First-principles data

Mo2 Ta1 V1 W4 (P-4m2) was studied in DFT-PBEsol, where its enthalpy of formation equals -0.10 eV/atom.
Ag6 F8 Sr1 (R-3) ([1-100] axis strained uniaxially by +3%) was studied in DFT-PBEsol (remark: doubtful), where its average high-frequency dielectric constant equals 4.151 and its directionally averaged long-wavelength refractive index equals 2.038.
Mn (Pm-3n) was studied in DFT-r2SCAN, where its DOS within ~0.4 eV of EF equals 1.559 states/eV per atom.
C1 N3 Ti4 (Amm2) was studied in SevenNet-l3i5 (machine-learned potential), where its min. optical phonon freq. at Γ (imag. as negative) equals 117.0 cm-1.
Al3 As1 P2 (P3m1) was studied in DFT-PBEsol, where its calculated Eg^dir equals 2.325 eV.
Within DFT (LDA), Lu1 O4 Sb1 (Cmmm) is found to have an enthalpy of formation of -2.67 eV/atom.
Within DFT-PBEsol, B6 Ga2 N5 P3 (P3m1) is found to have an enthalpy of formation of -0.35 eV/atom.
Nb1 Rb1 Se3 (Cmc2_1) (biaxially strained by +2% in the (001) plane) was studied in DFT-PBEsol, where its strain energy equals 2.660 meV per atom and its mean biaxial stress (tension positive) equals 0.722 GPa.
Within SCAN, As2 Ru2 Sr1 (I4/mmm) is found to have a calculated band gap of 0.00 eV. Measurements on As2 Ru2 Sr1 (I4/mmm) find a band gap of 0 eV (a metal, no gap).
Mo2 S3 Se3 V1 (P3m1) was studied in PBEsol+DMFT, where its largest long-lived d-shell local moment in the paramagnetic state equals 0.583 Bohr magnetons, its maximum short-time (τ = 0) d-shell moment equals 1.945 Bohr magnetons and its quasiparticle mass enhancement factor m*/mb equals 1.403.
Within r2SCAN+D3(BJ)-ATM, Cd1 Mg2 Se4 Zn1 (Cm) is found to have a hole effective mass (harmonic mean over directions) of 0.456 m_0.
Bi1 K1 Li2 (Pmmn) was studied in PBEsol+D3, where its mean atomic volume equals 27.2 Å^3/atom.